DFT results

With PBE, we obtain for Na4BN2Cl (space group P4/mmm) a calculated lowest direct band-gap energy E_dir of 1.092 eV.
With HSE06@PBE, we obtain for Mg3Zn2Cd3S8 (space group Pm) a calculated lowest direct band-gap energy E_dir of 2.906 eV.
Experimentally, unstrained W0.5Mo0.5S2 (alloy, 2H, P63/mmc) has a smallest direct gap of 1.94 eV (80 K, reflectance spectroscopy). Calculations on ordered W0.5Mo0.5S2 (space group P-6m2) (-1% uniaxial strain along [1-100]) with PBE yield a calculated lowest direct band-gap energy E_dir of 1.591 eV.
As measured, unstrained SiO2 (P42/mnm) has an optical gap of 8.75 eV (single crystal, 290 K, optical absorption threshold). Calculations on coesite (SiO2) (+2.25% biaxial strain in the (001) plane) with PBEsol yield a calculated lowest direct band-gap energy E_dir of 5.471 eV.